Computed values

r²SCAN+U gives β′-lithium nickel phosphate a heat of formation of -2.3 eV per atom.

r2SCAN predicts that monoclinic Ag2HgSnSe2S2 [No. 5] has a shear modulus G of 13 GPa and a Young's modulus (Y) of 37 GPa.

r2SCAN gives the (201) surface of ReNi [P4/mmm] a surface energy γ of 2.8 J/m2.

r2SCAN predicts that tetragonal intermetallic MgNiIr [No. 95] has a heat of formation of -0.3 eV per atom.

r2SCAN gives the (1 1 0) face of tetragonal intermetallic BaPd4Sn2 [No. 140] a WF of 2.2 eV.

r2SCAN gives monoclinic BiSc6Se5 (bismuth scandium selenide) [No. 12] an intermediate-to-maximum principal plasma frequency ratio of 0.98, a solar absorptivity of a planar surface of 51 %, a daylight transmittance at a film thickness of 200 nm of 0.00 %, a −ε_1/ε_2 at 555 nm of 0.00, a reflectivity at 555 nm of 24 % and an absolute reflectance anisotropy between polarizations at 555 nm of 2 points.

r²SCAN+U gives monoclinic MgNiAs2O7 [No. 14] a largest atom-resolved magnetic moment of 1.70 Bohr magnetons, a saturation magnetisation μ_0M_s of 0.00 T and an energy gain of the FM state over the most stable alternative spin configuration of -2 meV per magnetic atom.

r²SCAN+rVV10 predicts that tetragonal Nd5AlSe4 (neodymium aluminum selenide) [No. 87] has a density ρ of 6.49 g/cm3, a formation energy ΔE_cp relative to the most competing phases of 1 meV/atom and a Fermi-level density of states of 0.34 per eV per atom.

time-dependent r²SCAN predicts that CeMn2Si2 [I4/mmm] has a main peak position of the TDDFT energy-loss function of 16.5 eV.

r2SCAN gives the (1 2 0) face of orthorhombic LuGaO3 a surface energy γ of 1.6 J/m2.

phonons at Γ and the response to a field (r²SCAN+rVV10) gives orthorhombic CsTlTe5 (cesium thallium telluride) [No. 63] a static dielectric constant ε_s (AMSET input) of 43.5 and an effective polar phonon energy of 10 meV.

r2SCAN predicts that Cd3SeS2 [Imm2] has a bulk modulus B of 57 GPa.

r²SCAN+rVV10 gives monoclinic MgBe2Te3 (magnesium beryllium telluride) [No. 9] an atomic volume of 26 Å³/atom.

r2SCAN gives orthorhombic intermetallic HfPd [No. 63] a bulk modulus B of 160 GPa.

r2SCAN gives BaY2Si3O10 [P21/m] an atomic volume of 14 Å³/atom. Measurements on it find a volume of 13.51 Å³/atom (293 K, diffraction).

r2SCAN predicts that monoclinic YBiO4 (yttrium bismuth oxide) [No. 13] has a density ρ of 7.61 g/cm3, a formation energy ΔE_cp relative to the most competing phases of -7 meV/atom and a cohesive energy per atom of 5.14 eV per atom.

r2SCAN predicts that the (201) surface of SrRhP [P213] has a WF of 3.5 eV.

optB86b-vdW predicts that tetragonal YB2C2 [No. 127] has a heat of formation of -0.5 eV per atom.

phonons at Γ and the response to a field (r²SCAN+rVV10) gives orthorhombic AgGaTeSe [No. 24] a static dielectric constant ε_s (AMSET input) of 11.4 and an effective polar phonon energy of 22 meV.

r2SCAN gives Mg4Pt2GaGe [P4/mmm] an a* minus b* in the CIE L*a*b* colour space of -4.6.

AMSET without the carriers' screening of phonons (r²SCAN's bands fitted to HSE06's, with spin-orbit coupling) predicts that Ag2InGaS4 [I-4] has an AMSET electron drift mobility at T = 600 K of 103 cm²/(V s), an n-type PF_max at 600 K calculated with AMSET of 4.3 μW/(cm K²), an AMSET thermopower at n = 10¹⁹ cm⁻³ and T = 600 K of -183 uV/K, a peak n-type ZT at 600 K with an assumed lattice thermal conductivity of 0.22, an electron mobility μ_e at 600 K along the second-highest-mobility axis (AMSET) of 97 cm²/(V s) and a Fröhlich scattering rate for electrons in the pristine material at 600 K of 77.7 per ps.

r2SCAN gives the (0 1 1) face of monoclinic Sm2MgPtO6 (samarium magnesium platinum oxide) [No. 14] a surface energy γ of 1.8 J/m2.

Boltzmann equation in r²SCAN predicts that B [Pnnm] has a proportion of κ_L due to wave-like phonon tunnelling at room temperature (Boltzmann equation, r2SCAN) of 1.31 %, a κ_ph anisotropy ratio (max/min, 300 K, r2SCAN-BTE) of 2.22, a κ_lat along the lowest-conductivity axis (T = 300 K, BTE, r²SCAN) of 27.88 W/m-K, an average phonon broadening relative to mode frequency at room temperature from the BTE with the r2SCAN functional of 0.58 % and a r2SCAN BTE lattice thermal conductivity at room temperature, averaged over x, y and z of 42.98 W/m-K. In the lab, B (β, R-3m) shows a thermal conductivity of 0.27 W/(cm K) (single crystal, 290 K, averaged over crystal directions).

r²SCAN, for the best-conducting or the mean polarisation predicts that orthorhombic intermetallic YZr2Sn [No. 63] (remark: above a zero of ε1 at 0.44 eV that is too damped to count) has a lowest plasmon resonance energy (max-conductivity or avg. polarization) of 14.97 eV.

HSE06 gives Zn2Al2S5 [P21] a theoretical E_g^dir of 4.23 eV, a density ρ of 3.02 g/cm3 and a formation energy ΔE_cp relative to the most competing phases of 21 meV/atom.

Boltzmann equation in r²SCAN+rVV10, with Cd's mass set to 200.6 predicts that monoclinic Cu2CdSnTe2Se2 [No. 5] (temperature: 300, mass of: Cd, mass: 200.6) has a r2SCAN Boltzmann-transport lattice thermal conductivity κ_lat at room temperature, averaged over x, y and z, with the mass of one element artificially changed of 3.24 W/m-K, a lattice thermal conductivity along the most conductive direction at room temperature (BTE, r2SCAN, atomic mass of one element changed) of 3.47 W/m-K, a minimum over directions of the lattice thermal conductivity κ_l at room temperature from r2SCAN Boltzmann transport with mass substitution on one element of 2.84 W/m-K, a κ_L,max/κ_L,min at room temperature (r²SCAN, BTE, mass of one element modified) of 1.22, a κ_lat (avg., isotopically pure, 300 K, r2SCAN-BTE, mass of one element modified) of 3.27 W/m-K and an average phonon linewidth-to-frequency ratio at room temperature from the r2SCAN Boltzmann transport equation with the mass of one element modified of 2.75 %.

r²SCANh predicts that chalcopyrite silver thiogallate [No. 122] has a clamped-ion dielectric permittivity ε(∞) of 5.80, a min. optical phonon freq. (Γ point) of 37 cm-1 and a frequency of the highest optical mode at the Γ point (LO–TO splitting included) of 397 cm-1. Experimentally, AgGaS2 (I-42d) has an electronic permittivity of 5.7 (optical reflectivity).

r²SCAN+rVV10 gives rhombohedral BiCuP2Te6 [No. 148] an atomic volume of 31 Å³/atom.

r2SCAN predicts that the (11-20) surface of Chevrel phase LiMo6Se8 [R-3] has a WF of 5.3 eV.

r²SCAN+rVV10 predicts that trigonal InGeSe3 [No. 162] has a r2SCAN-BTE κ_l ∥ a at room temperature of 4.56 W/m-K, a lattice contribution to the thermal conductivity along b at room temperature (Boltzmann transport, r2SCAN meta-GGA) of 4.56 W/m-K, a c-axis phonon thermal conductivity κ_ph at room temperature (Boltzmann transport equation, r²SCAN meta-GGA) of 1.29 W/m-K, a Λ at κ_cum/κ_L = 0.5 (r2SCAN phonon BTE, 300 K) of 52.4 nm, a κ_L (avg., isotopically pure, 300 K, r2SCAN-BTE) of 3.50 W/m-K and a 4ph scattering rate Γ_4ph normalised by the total rate for heat-carrying modes at room temperature (BTE with r2SCAN force constants) of 6.1 %.

r2SCAN gives Hf3NiN [Cmcm] a shear modulus G of 101 GPa and a Young's modulus (Y) of 257 GPa.

r2SCAN predicts that orthorhombic Sc2NiSi (scandium nickel silicide) [No. 38] has a density ρ of 4.21 g/cm3, a formation energy ΔE_cp relative to the most competing phases of 54 meV/atom, a cohesive energy per atom of 5.02 eV per atom and a Fermi-level density of states of 0.52 per eV per atom.